Simulation summary

| crystal | space group | case | functional | remark | result | measured |
|---|---|---|---|---|---|---|
| rhombohedral germanium telluride | - | no spin | r2SCAN+rVV10 | - | mean atomic volume 27.2 Å^3/atom | GeTe (Fm-3m): volume 27.16 Å³/atom (diffraction) |
| Sc2Ag3Sb3 | Amm2 | - | r2SCAN+rVV10 | - | magnetization M 0.00 μ_B/atom | - |
| trigonal K2Na3B3 | P-3m1 | - | r²SCAN | - | mean atomic volume 35.0 Å^3/atom | - |
| FeIr | Pm-3m | - | r²SCAN | - | E_f -0.20 eV per atom | - |
| hexagonal manganese arsenide | - | - | r²SCAN | - | maximum magnetic moment on an individual atom 3.73 Bohr magnetons; magnetization 1.23 T; spin polarization ratio at the Fermi energy (absolute value) 8 %; energy by which FM order is favored over the best competing order 74 meV per magnetic atom | ordered moment 3.5 μB (NiAs type, powder, for Mn, 130 K, magnetic form factor extrapolated to zero scattering vector, neutron diffraction), saturation magnetisation 1.09 T (0 K) |
| monoclinic HfRuTaO7 | P2/c | - | r2SCAN+rVV10 | - | E_f -2.57 eV per atom | - |
| monoclinic ZrMn3Si8B48 | Pm | - | r²SCAN | the magnetic order is undecided | maximum magnetic moment on an individual atom 3.96 Bohr magnetons; magnetization 0.06 T; spin polarization ratio at the Fermi energy (absolute value) 86 %; energy by which FM order is favored over the best competing order -5 meV per magnetic atom | - |
| trigonal Cr2Au2C | P-3m1 | - | r²SCAN | - | magnetization M 0.00 μ_B/atom | - |
| orthorhombic Ag2ZnIn | Cmcm | - | r2SCAN+rVV10 | - | E_f -0.03 eV per atom | - |
| monoclinic Au2UTe6 | C2/m | - | r2SCAN+rVV10 | the magnetic order is undecided | magnetization M 0.27 μ_B/atom | - |
| rhombohedral Sc2GaTiO6 | R-3 | - | HSE | - | E_f -3.14 eV per atom | - |
| hexagonal Ta2MoFe6 | P63/mmc | u: 6.4, double counting: fixed, bands: pbesol, kelvin: 600 | PBEsol+DMFT at 600 K with U = 6.4 eV and a fixed double counting | - | proportion of states on the magnetic ions at the poorer edge of the DMFT band gap, defined as 0 if the gap is absent or set by a broad band 0.00 % | - |
| monoclinic KFe5Ti5F36 | P2/m | - | r2SCAN+U | the magnetic order is undecided | maximum magnetic moment on an individual atom 4.08 Bohr magnetons; magnetization 0.08 T; energy by which FM order is favored over the best competing order -45 meV per magnetic atom | - |
| Mn2Au3Si | Cmcm | - | r²SCAN | - | magnetization M 0.00 μ_B/atom | - |
| orthorhombic lithium cobalt oxide | Pna21 | - | r2SCAN+U | - | density 3.77 g cm⁻³; energy relative to the most stable decomposition products 152 meV atom⁻¹ | LiCoO2 (layered, R-3m): density 5.1 g/cm³ (theoretical density) |
| cubic lithium manganese oxide | P213 | - | r2SCAN+U | - | rigidity modulus 60 GPa; Young's modulus (Y) 157 GPa | LiMn2O4 (Fd-3m): Young's modulus 86.67 GPa (polycrystal, commercial cathode particles) |